DFT results

orthorhombic TaW$_{2}$ZrSi$_{8}$ (C222)
functional: PET-OMat-S (machine-learned potential)
volume: 15 Å³/atom

titanium dioxide (anatase), (001) biaxial strain, ε = -2.4%
functional: PET-OMAD-S (machine-learned potential)
volume: 11 Å³/atom
lab value: unstrained TiO2 (I41/amd): volume = 11.17 Å³/atom (diffraction)

Sc3AlO6 (Cm), -0.8% uniaxial strain along [010]
functional: PBE
volume: 12 Å³/atom

orthorhombic mercuric sulfate (Pmn2$_{1}$)
functional: r2SCAN
volume: 13 Å³/atom
lab value: volume = 12.65 Å³/atom (diffraction)